Ba2Fe2O5 [C2/c]
functional: r2SCAN+rVV10
volume: 14.2 Å³/atom

NaAs2O3Cl [P6mm]
functional: r2SCAN+rVV10
volume: 18.3 Å³/atom

tetragonal ZrSiS4 [I-42m, no. 121]
functional: optB86b-vdW
volume: 23.8 Å³/atom

tetragonal lithium rhodium germanide LiRhGe [P4/nmm, no. 129]
functional: PBE
volume: 16.9 Å³/atom

triclinic CuNi2(PO4)2 [P-1, no. 2]
functional: r2SCAN+U
volume: 10.9 Å³/atom

cubic intermetallic Mn4Co3Ir5Ga4 [P-43m, no. 215]
functional: r2SCAN
volume: 13.3 Å³/atom

tetragonal LiOH [P4mm, no. 99]
functional: r2SCAN+rVV10
volume: 7.5 Å³/atom
observed: LiOH (P4/nmm): volume 9.08 Å³/atom (diffraction)

hexagonal K3Nb3O6(BO3)2 [P-62m, no. 189]
functional: r2SCAN
volume: 13.2 Å³/atom
observed: volume 13.29 Å³/atom (diffraction)

tetragonal ZrOTe [P4/nmm, no. 129]
functional: r2SCAN+rVV10
volume: 19.9 Å³/atom

triclinic molybdenum chloride MoCl2 [P-1, no. 2]
functional: r2SCAN+U+rVV10
volume: 25.1 Å³/atom
observed: MoCl2 (Cmce): volume 24.79 Å³/atom (diffraction)

cubic potassium gallium fluoride K3GaF6 [Fm-3m, no. 225]
functional: HSE06
volume: 16.9 Å³/atom
observed: volume 16.26 Å³/atom (diffraction)

hexagonal intermetallic MgGa2 [P6_3/mmc, no. 194]
functional: PBE
volume: 19.3 Å³/atom
observed: volume 19.01 Å³/atom (diffraction)

triclinic calcium zirconium oxide Ca2Zr5O12 [P-1, no. 2]
functional: r2SCAN
volume: 12.7 Å³/atom

monoclinic Co2MnFe2TiO8 [C2/m, no. 12]
functional: r2SCAN+U
volume: 11.0 Å³/atom

CsCuHgSe2 [I-4m2]
functional: r2SCAN+rVV10
volume: 26.6 Å³/atom

tetragonal calcium beryllium osmium nitride Ca2BeOsN4 [I-4, no. 82], without spin polarization
functional: r2SCAN+rVV10
volume: 12.2 Å³/atom

orthorhombic Tl2O2(CO3) [Fmm2, no. 42]
functional: r2SCAN+rVV10
volume: 12.2 Å³/atom

tetragonal cesium rhenium chloride CsReCl4 [P4/mmm, no. 123]
functional: r2SCAN+rVV10
volume: 38.3 Å³/atom

tetragonal intermetallic VFeCoBe [P4/nmm, no. 129]
functional: r2SCAN
volume: 10.1 Å³/atom

monoclinic LaCl2F [C2/c, no. 15]
functional: r2SCAN
volume: 24.1 Å³/atom

orthorhombic lithium manganese chloride Li2MnCl4 [Imma, no. 74]
functional: r2SCAN+U+rVV10
volume: 20.2 Å³/atom

TaSCl3 [C2/m]
functional: r2SCAN+rVV10
volume: 24.4 Å³/atom

hexagonal barium silver germanide BaAg3Ge2 [P6/mmm, no. 191]
functional: r2SCAN
volume: 22.5 Å³/atom

orthorhombic Sb2O2(SO4) [P2_12_12, no. 18]
functional: PBE
volume: 17.4 Å³/atom

monoclinic cesium manganese chloride CsMn2Cl6 [P2_1/m, no. 11]
functional: r2SCAN+rVV10
volume: 26.4 Å³/atom

monoclinic manganese iron indium oxide MnFeIn2O6 [Pc, no. 7]
functional: r2SCAN+U
volume: 11.4 Å³/atom

RbRaBr3 [Pnma]
functional: r2SCAN
volume: 39.0 Å³/atom

NbV2 [Fd-3m]
functional: r2SCAN
volume: 15.1 Å³/atom

HgFeS2 [I-42d]
functional: r2SCAN
volume: 22.3 Å³/atom

rhombohedral lithium vanadium nitride LiVN2 [R-3m, no. 166]
functional: r2SCAN
volume: 8.7 Å³/atom

orthorhombic LiH3F4 [Cmc2_1, no. 36]
functional: r2SCAN
volume: 14.4 Å³/atom

gamma-Na2MoO4
functional: r2SCAN
volume: 14.9 Å³/atom
observed: Na2MoO4 (Fd-3m): volume 13.50 Å³/atom (298 K, diffraction)